NbSi2C3 [P3m1, No. 156], under 3 GPa
functional: SevenNet-0 (machine-learned potential)
atomic volume: 11.5 Å³ per atom

Pt7Ag4 [C2/m, No. 12]
functional: EAM (force field)
K_0: 201 GPa

In3Al2P5 [C2/m], -2.4% biaxial strain in the (001) plane
functional: DFT-r2SCAN
theoretical E_g: 0.00 eV
measured: In3Al2P5 (alloy, P63mc): band gap = 2.23 eV (nanostructure, 300 K, photoluminescence)

Fe6ZnSi [R-3m, No. 166]
functional: DFT-r2SCAN
theoretical density: 7.626 g/cc
nearest-neighbor distance averaged over all atoms: 2.436 Å
lattice parameter along the a axis: 4.052 Å
c-axis lattice parameter: 19.69 Å
average nearest-neighbor distance at the 14-coordinate Zn site: 2.649 Å

Cd2Ga2O5 [R3m, No. 160]
functional: DFT-PBEsol
atomic volume: 12.6 Å³ per atom

BaZn2O3 [Immm, No. 71]
functional: SevenNet-l3i5 (machine-learned potential)
lowest optical phonon frequency at Γ (imaginary shown as negative): 84.55 cm⁻¹

ZnCrO2 [Cmmm, No. 65]
functional: AM05
theoretical E_g: 0.00 eV

PtMoO4 [Pnc2, No. 30]
functional: DFT (LDA)
remark: doubtful: the average over energy may be far from the value at the Fermi level itself, and can even change the other way
density of states within about 0.4 eV of the Fermi energy: 0.371 states/eV per atom